Computed values

WBa₃O₆ (space group Fm3̄m, cubic) by PBE -> a-axis length 8.940 Å, density 6.431 g/cc, average nearest-neighbor distance ⟨dNN⟩ 2.246 Å
AgCu3Ni2Sn2 (space group Amm2), -1.5% biaxial strain in the (010) plane by PBE -> a-axis length 4.325 Å, b lattice parameter 5.816 Å, unit cell dimension c 9.324 Å, density 9.252 g/cc, average nearest-neighbor distance ⟨dNN⟩ 2.626 Å, min. Sn–1NN distance 2.651 Å
GeSb2Te4 (space group I-4m2), at 2 GPa by r2SCAN -> a-axis length 6.005 Å, unit cell dimension c 11.85 Å, density 6.426 g/cc, average nearest-neighbor distance ⟨dNN⟩ 2.963 Å, min. Te–1NN distance 2.908 Å, longest Te bond length in the first coordination shell 3.040 Å [observed: GeSb2Te4 (stable, layered, R-3m) at ambient pressure: density = 6.467 g/cm³ (calculated from lattice parameters)]
B-Ta₂O₅, +1.5% isotropic strain within the (010) plane by r2SCAN -> a-axis length 13.05 Å, b lattice parameter 4.811 Å, unit cell dimension c 5.620 Å, density 8.566 g/cc, average nearest-neighbor distance ⟨dNN⟩ 1.900 Å, min. O–1NN distance 1.847 Å [observed: Ta2O5 (C2/c): a = 12.785, b = 4.854, c = 5.528 Å (X-ray powder diffraction, on the paper's own axes); unstrained Ta2O5 (rhombic): density = 8.2 g/cm³]